PBEsol+D3(BJ) predicts that rhombohedral CdZnSSe (space group R3m) (remark: doubtful: it includes the strain energy of another functional's geometry) has a formation enthalpy of -0.64 eV per atom.
r2SCAN+D3(BJ)-ATM predicts that the (100) surface of tetragonal InGaAl2N4 (space group I-4) (11.4 Å thick layer) has a surface energy per unit area of 3.04 J/m^2.
LDA gives an ultrathin sheet of 2H-WTe2 (space group P63/mmc) (number of layers: 4) an ionization potential of 4.71 eV.
PET-MAD-S 1.6 (machine-learned potential) predicts that the (11-20) surface of delafossite CuInO2 (space group R-3m) (9.9 Å thick layer) has a surface energy per unit area of 1.06 J/m^2.
HSEsol predicts that trigonal Sc3Ga2AlN6 (space group P3m1) has a computed maximum gap around the Fermi energy of 3.683 eV and a computed highest occupied to lowest unoccupied eigenvalue gap of 3.683 eV.
RPBE predicts that a phosphorus-on-selenium substitution in trigonal Zn3SSeTe (space group P3m1) (1 in every 4 substituted) has a computed maximum gap around the Fermi energy of 0.837 eV and a computed highest occupied to lowest unoccupied eigenvalue gap of 0.000 eV.
PBEsol predicts that the (010) surface of orthorhombic Sc2GaN3 (space group Immm) (8.9 Å thick layer) has an electron affinity (EA) of 3.23 eV.
HSE06+D3(BJ) gives the (100) surface of monoclinic Sc5AlN6 (space group C2/m) (19.9 Å thick layer) a computed direct gap E_g,dir of 1.047 eV.
r2SCAN gives neutral sulfur on the antimony site in cubic CoSbS (space group P213) (24-atom cell, chemical potentials of the pure elements) an E_form of 0.50 eV.
PBE gives Na2Ga2Se3 (space group C2/m) a unit-cell parameter a of 6.962 Å, a unit cell dimension b of 12.06 Å and a c-axis lattice parameter of 8.730 Å.
PBEsol gives the (100) surface of tetragonal LaCuCoGe2 (space group I-4m2) (6.2 Å thick layer) a net magnetization of 0.00 Bohr magnetons per atom.
PBE predicts that monoclinic FePtGeSi (space group P21) (remark: doubtful) has a formation enthalpy of -0.26 eV per atom.
PBE+D3 predicts that an ultrathin sheet of beta-GaS (1-layer) has a cleavage energy E_cl of 0.26 J/m^2.
PBE predicts that PtNiGeSi (space group P21) has a computed VBM–CBM gap of 0.00 eV.
PBEsol predicts that In4GaSb3P2 (space group Imm2) has a computed VBM–CBM gap of 0.00 eV.
vdW-DF2 predicts that an ultrathin sheet of hexagonal TiSSe (space group P63mc) (number of layers: 2) has a workfunction of 5.62 eV.
PBE predicts that a cadmium-on-platinum substitution in cubic PtAsCu6 (space group Fm-3m) (1 in every 4 substituted) (remark: doubtful) has an energy of substitution of 1.25 eV.
rSCAN gives a neutral tungsten vacancy defect in monoclinic ordered W0.5Mo0.5Si2 (space group P21/m) (24-atom cell, chemical potentials of the pure elements) (remark: doubtful: it includes the strain energy of another functional's geometry) an E_form of 3.43 eV.
PBEsol gives the (010) surface of PbSO3 (space group P21/m) (5.3 Å film) a computed direct gap E_g,dir of 3.403 eV.
PW91 gives monoclinic NiPtPdAu (space group Cm) (remark: doubtful: the average over energy may be far from the value at the Fermi level itself, and can even change the other way) an electronic density of states near the Fermi level (within about 0.4 eV) of 1.290 states/eV per atom and a spin polarization near the Fermi level of -44.71 %.
PBE0 predicts that a neutral native magnesium interstitial in rock-salt MgS (54-atom host supercell) (remark: doubtful) has a total magnetic moment per cell of 2 Bohr magnetons.
AM05 gives monoclinic AgNaTiO3 (space group C2/c) an effective mass of electrons of 0.53 m_0.
SevenNet-l3i5+D3(BJ) (machine-learned potential) gives monoclinic ordered Ge0.25Sn0.75O2 (space group P2/m) a formation enthalpy of -1.71 eV per atom.
PBEsol gives monoclinic ordered Hf0.5Ti0.5O2 (space group C2/m) a formation enthalpy of -3.37 eV per atom. In the lab, HfTiO4 (orthorhombic alpha-PbO2 type, disordered, Pbcn) shows a formation enthalpy of -2034 kJ/mol (powder, 298 K, oxide-melt solution calorimetry with tabulated oxide enthalpies).
r2SCAN predicts that rhombohedral IrCu (space group R-3m) has a volume per atom of 13.2 Å^3/atom.
r2SCAN predicts that trigonal Mg2CdZnO4 (space group P3m1) has a lowest optical phonon frequency at Γ (imaginary shown as negative) of 55.86 cm^-1.
MACE-MPA-0 (machine-learned potential) predicts that monoclinic CdHg2Zn3Se6 (space group Cm) has a bulk modulus K of 46 GPa.
PET-MAD-S 1.6 (machine-learned potential) gives a neutral hydrogen interstitial defect in Ge (32-atom cell, chemical potentials of the pure elements) an E_form of 1.24 eV.
WC predicts that the (010) surface of monoclinic K2PbSiTe4 (space group C2/m) (6.3 Å thick layer) has an electron affinity (EA) of 3.07 eV.
PW91 predicts that hexagonal Zr3Ru3V2Si (space group P-6) has an electronic density of states near the Fermi level (within about 0.4 eV) of 0.948 states/eV per atom.
PBEsol predicts that monoclinic Ge2Hf3SiN8 (space group Pm) has an average distance from Si to its 4 nearest neighbors of 1.788 Å and an average distance from Hf to its 4 nearest neighbors of 2.038 Å.
r2SCAN gives a substitutional iron impurity in Rh (Fe doping level: 12.5%) a unit-cell parameter a of 3.796 Å, an average nearest-neighbor distance at the 12-coordinate dopant site of 2.684 Å and a change in average atomic volume of -0.645 %.